monoclinic Ta2SnS6 [C2/m, no. 12]
functional: PBE+D3(BJ)
volume: 19.8 Å³/atom

ZrTi2N3 [P-3m1], -1.5% biaxial strain in the (0001) plane
functional: PBEsol
volume: 10.0 Å³/atom

triclinic Ge5CSi10 [P1, no. 1]
functional: PBEsol
volume: 19.3 Å³/atom

trigonal MnZn5O6 [P3m1, no. 156], +1.5% [11-20] uniaxial strain
functional: rigid-ion Morse (force field)
volume: 12.0 Å³/atom

orthorhombic GaAlPBi [Pmm2, no. 25]
functional: SevenNet-0 (machine-learned potential)
remark: doubtful: it relaxed to a cell whose proportions differ from the given one's by over 8%
volume: 26.6 Å³/atom

LaVO3 [Pnma], spins alternating (001) planes
functional: PBE
volume: 12.1 Å³/atom
measured: LaVO3 (Pnma): volume 12.11 Å³/atom (diffraction)

monoclinic In2Al3NAs4 [Cm, no. 8]
functional: PBE+D3(BJ)
volume: 22.1 Å³/atom

rhombohedral Mn2PBr [R3m, no. 160]
functional: PBEsol
remark: not the ground state
volume: 23.9 Å³/atom

cubic Ba2ZrTiO6 [Fm-3m, no. 225], +0.5% isotropic strain within the (001) plane
functional: rigid-ion Morse (force field)
volume: 13.8 Å³/atom

cubic Y3TlZnP4 [P-43m, no. 215], -1.6% isotropic strain within the (001) plane
functional: PBE
volume: 29.9 Å³/atom

tetragonal PbGeSi14 [P-42m, no. 111]
functional: PET-OMAD-S (machine-learned potential)
volume: 21.1 Å³/atom

tetragonal NaLaSbI [P4/mmm, no. 123]
functional: PBE+D3
volume: 33.8 Å³/atom